Computed values

According to DFT-PBEsol, MnTa (space group Cmmm) has a V/N of 14.2 Å³ per atom.
At the DFT-PBE level, CrNbSi6W (space group I4mm) shows a formation energy from the elements of -0.37 eV per atom.
At the DFT-PBEsol level, Al2Cu9Ru (space group P-3m1) (under 10 GPa) shows a mean density of states in a window of roughly ±0.4 eV centred on EF of 0.455 states/eV per atom.
At the MACE-MPA-0 (machine-learned potential) level, CrN3NbW (space group P3m1) (remark: not the ground state) shows a formation energy from the elements of -0.56 eV per atom.
At the DFT-PBEsol level, Nb3Au (space group Pm-3n) (-1% uniaxial strain along [111]) shows a V/N of 17.2 Å³ per atom. Measurements on unstrained Nb3Au (Pm-3n) find a volume of 17.66 Å³/atom (diffraction).
At the DFT-PBEsol level, SnTi3O8 (space group Cmmm) shows a computed Eg of 1.67 eV.
At the PBE+D3(BJ) level, Ga2In2Se3Te (space group P3m1) shows a V/N of 28.1 Å³ per atom.
According to DFT-PBE, a 2D form of PPbS3 (biaxially strained in plane by +1%) has an ionization energy of 6.11 eV.
According to DFT-PBEsol, a sheet of WMoSe4 (+2% biaxial strain in its plane) has a lowest zone-center optical phonon frequency (negative if imaginary) of 96.76 cm⁻¹.
According to DFT (LDA), Ti2P4Te (space group P-6m2) has a mean density of states in a window of roughly ±0.2 eV centred on EF of 0.517 states/eV per atom.
At the DFT-PBEsol level, La2MoN4V (space group P-6m2) (biaxial ε∥ = +1%, (0001) plane) shows a V/N of 12.2 Å³ per atom.
According to PBEsol+U, AlAsClCu (space group R3m) (biaxially strained by +2.4% in the (0001) plane, cell otherwise fixed) has an electron effective mass of 0.19 m_0.
According to vdW-DF-cx, Cd3MgS6Sn2 (space group P4mm) (remark: doubtful) has a mean density of states in a window of roughly ±0.4 eV centred on EF of 0.128 states/eV per atom.
According to DFT-PBE, ordered GeS0.5Te0.5 (space group R-3m) has a V/N of 24.0 Å³ per atom.
At the PBE+U level, CsF9K2Ni3 (space group R-3m) shows a net magnetization of 0.13 μB per atom.
According to rev-vdW-DF2, CdGeSb2Te5 (space group P3m1) has a V/N of 30.4 Å³ per atom.